Within r²SCAN+D3(BJ)-ATM, double perovskite Ba$_2$CdTeO$_6$ is found to have a volume per atom of 14.6 A^3/atom.
Within OFR2, Bi on the Te site (site 3 of 4) in Nb$_2$MoSe$_2$Te$_4$ in P3m1 (1 out of 16) (remark: doubtful: the cells may differ in a second way, such as a distortion that only some of them made, so their differences needn't come from the stated change) is found to have a DOS near E$_F$ (about ±0.4 eV) of 0.604 states/eV per atom.
Within HSE06+D3(BJ), a sheet of ZrSHBr in R3m (1L nanosheet) is found to have a calculated energy band gap of 3.00 eV.
A neutral In-on-Ti antisite (site 4 of 4) in Ti$_6$InBi in Amm2 (relative to the pure elements, supercell of 32 atoms) was studied in DFT-HSE06 (remark: doubtful: it includes the strain energy of another functional's geometry), where its formation enthalpy equals 0.20 eV.
Within DFT-PBEsol, Pb$_3$Sn$_3$S$_2$Se$_4$ (10$\bar{1}$0) in P$\bar{3}$m1 (thickness t = 10.9 Å) is found to have an electron affinity of 4.24 eV.
Cd on the Nb site in A15 Nb$_3$Si in Pm$\bar{3}$n (1 out of 24) was studied in BEEF-vdW (remark: doubtful: it includes the strain energy of another functional's geometry), where its substitution energy E$_{sub}$ equals 1.25 eV.
Within DFT-r2SCAN, EuC$_2$ (100) in I4/mmm (thickness t = 9.5 Å) is found to have a work function of 3.24 eV.
Within DFT-PBEsol, UPt in Cmcm (remark: doubtful: this method may have relaxed the cell to another structure than the given one) is found to have a unit-cell edge length a of 4.429 Å, a cell length b of 9.185 Å, a cell length c of 3.973 Å, a ρ$_{calc}$ of 17.80 g/cm^3, a ⟨d$_{NN}$⟩ of 2.619 Å and a smallest interatomic separation of 2.619 Å. Experimentally, it has a = 3.703, b = 10.792, c = 4.391 Å (diffraction, on the paper's own axes).
Within DFT-PBEsol, Cd$_3$Zn$_3$Se$_5$Te in Cm is found to have an E$_{form}$ of -0.55 eV atom⁻¹.
Hf5ZnSb3 in P63/mcm was studied in DFT-HSE06, where its DOS near E$_F$ (about ±0.4 eV) equals 0.364 states/eV per atom.
BaRuIrAs$_2$ in I$\bar{4}$m2 was studied in HISS, where its DOS near E$_F$ (about ±0.2 eV) equals 0.325 states/eV per atom.
Within DFT-PBEsol, MnFe$_3$Co (010) in Imm2 (thickness t = 5.2 Å) is found to have a work function of 4.88 eV.
Ti2Mo3 in R-3m was studied in DFT-r2SCAN, where its volume per atom equals 15.7 A^3/atom.
Within PET-MAD-S 1.6+D3(BJ) (machine-learned potential), a neutral Se-on-Pt antisite (site 2 of 5) in Pt$_5$S$_4$Se$_6$ in P3m1 (relative to the pure elements, supercell of 60 atoms) is found to have a formation enthalpy of 2.23 eV.
Bi on the Mn site in NaCl-type MnN (1 out of 16) was studied in DFT-r2SCAN (remark: not the ground state), where its DOS near E$_F$ (about ±0.4 eV) equals 0.350 states/eV per atom, its spin polarization near the Fermi level equals 45.27 % and its largest atomic spin magnetic moment equals 3.624 μB.
Within r²SCAN+SOC, Ge on the Ga site (site 2 of 2) in Ti$_{12}$ZnGa$_3$ in P4/mmm (1 out of 6) is found to have a DOS near E$_F$ (about ±0.4 eV) of 1.074 states/eV per atom.
Within DFT-HSE06, Y on the Ca site in CaSO$_4$ in P6$_4$22 (1 out of 6) (remark: doubtful: it includes the strain energy of another functional's geometry) is found to have a substitution energy E$_{sub}$ of 2.16 eV.
Within DFT-r2SCAN, YNi$_6$Ge$_6$ in P6/mmm is found to have a DOS near E$_F$ (about ±0.4 eV) of 0.501 states/eV per atom.
MoWO6 in P4mm was studied in DFT (LDA), where its volume per atom equals 13.6 A^3/atom.
Within PBEsol+D3, a neutral K-site vacancy in KBe$_4$As$_3$ in P4/mmm (simulation box of 32 atoms) (remark: doubtful) is found to have a total spin magnetic moment of the cell of 0.000 μB and a largest atomic spin magnetic moment of 0.000 μB.
Si on the Al site (next to 4 Al, 2 Nb and 6 Ti) in Ti$_5$NbAl$_6$ in Immm (1 out of 18) was studied in TM, where its DOS near E$_F$ (about ±0.4 eV) equals 0.739 states/eV per atom.
Within mBEEF, SrCa$_2$Ir in Cmcm (remark: doubtful: it includes the strain energy of another functional's geometry) is found to have an E$_{form}$ of -0.15 eV atom⁻¹.
Pb$_3$SnSe$_4$ (110) in P4/mmm (thickness t = 15.1 Å) was studied in DFT-r2SCAN, where its electron affinity equals 3.65 eV.
Within DFT-r2SCAN, Cd on the In site in Ti$_4$InN$_2$S in P$\bar{6}$m2 (1 out of 4) is found to have a DOS near E$_F$ (about ±0.4 eV) of 0.470 states/eV per atom.
Within DFT-r2SCAN, Ca on the Sr site in Sr$_2$Pd$_3$ in C2/c (1 out of 12) is found to have a substitution energy E$_{sub}$ of -0.05 eV.
A sheet of InSbS$_2$Se in P2$_1$/m (1L nanosheet) was studied in rVV10, where its cleaving energy equals 0.51 J/m².
A neutral Nb vacancy (next to 5 Nb and 3 Rh) in Nb4Rh in R-3m (35-atom cell) was studied in DFT-r2SCAN, where its mean radial shift ⟨Δr⟩ of the defect's first neighbours (negative if inward) equals -0.038 Å and its maximum change in position of a host atom equals 0.155 Å.
Within DFT-r2SCAN, Hf5TiMo2N8 in P2/m (remark: doubtful: the cell and its end members may not have kept one structure) is found to have an alloy formation enthalpy from the R$\bar{3}$m parent compounds Ti$_3$MoN$_4$ and Hf$_3$MoN$_4$ of -2.033 meV atom⁻¹.
Within PBEsol+U, NbVO$_5$ (100) in P4/nmm (thickness t = 10.2 Å) (remark: doubtful: it includes the strain energy of another functional's geometry) is found to have a specific surface energy of 0.78 J/m².
Ca$_2$GeO$_4$ in Fddd was studied in DFT-HSE06, where its volume per atom equals 14.0 A^3/atom. In the lab, Ca2GeO4 (Pnma) shows a volume of 14.46 Å³/atom (295 K, diffraction).
LaAg$_2$Al$_2$ (100) in P4/nmm (thickness t = 8.8 Å) was studied in GAM, where its work function equals 3.66 eV.
Within DFT-r2SCAN, InGa$_3$AsSb$_3$ (010) in Cm (thickness t = 5.5 Å) is found to have a ⟨d$_{NN}$⟩ of 2.802 Å, a distance between the top and bottom atomic planes of the slab of 3.552 Å and a smallest interatomic separation of 2.623 Å.